Ni3Ga7 (Im-3m) / DFT-PBEsol / shear modulus 65 GPa / Young's modulus 165 GPa
ZnTe (F-43m) / SCAN / volume 28 Å³/atom; vs experimental value: volume = 28.22 Å³/atom (diffraction)
ScAgIn2 (P4/mmm) / DFT (r2SCAN) / width of the hyperbolic range of photon energy 0.00 eV / chroma C* 7 / lightness L* 80 / redness a* -2 / yellowness b* 6 / least plasma energy over polarisations 5.48 eV
Ag3Au5 (Cmmm) / Meep, on r²SCAN / wire-grid extinction ratio at 193 nm 12.9 dB / wire-grid transmittance at 193 nm 25 %
CuGaSnS4 (I-4) / Boltzmann equation in r²SCAN+rVV10 / ratio of the best direction's lattice thermal conductivity to the worst's at 300 K by the Boltzmann equation in r2SCAN 1.33 / lattice thermal conductivity in its worst direction at 300 K by the Boltzmann equation in r2SCAN 8.94 W/(m K) / mean width of the phonons, as a share of their frequency, in r2SCAN with dispersion forces at 300 K 1.2 % / mean lattice thermal conductivity at 300 K by the Boltzmann equation in r2SCAN 9.93 W/(m K)
ordered Mg0.2Hg0.8Te (I-4) / hybrid DFT (HSE06) / computed least direct gap 0.58 eV / computed band gap with spin-orbit coupling 0.29 eV / density 6.95 g/cm³ / energy above competing phases 7 meV/atom
SrZnBi2 (Cmcm), (021) surface / r²SCAN+rVV10 / surface energy 0.4 J/m2
trigonal yttrium oxide fluoride / hybrid DFT (HSE06) / computed least direct gap 6.66 eV; vs experimental value: band gap = 7.2 eV (powder)
Sr2Ti2As2OF2 (I4/mmm) / DFT (r2SCAN) / computed least direct gap 0.38 eV
Ta8W (I4/mmm), (310) surface / r²SCAN+rVV10 / surface energy 3.1 J/m2
NaNbO3 (R3c), (01-12) surface / DFT (r2SCAN) / surface energy 0.9 J/m2
Mg2Cd3Se5 (Cmc21) / TASK / computed excess of the least direct gap over the band gap in TASK 0.00 eV
Hf3B4 (Immm) / DFT (r2SCAN) / volume 12 Å³/atom
SrThN2 (R-3m) / DFT (r2SCAN) / net moment 0.0 μB/atom
Mg3Ga3Al(105) surface (Imm2) / DFT (r2SCAN) / surface energy 0.8 J/m2
Ca3RuO6 (R-3) / time-dependent r²SCAN / main peak of electron energy loss by TDDFT 36.7 eV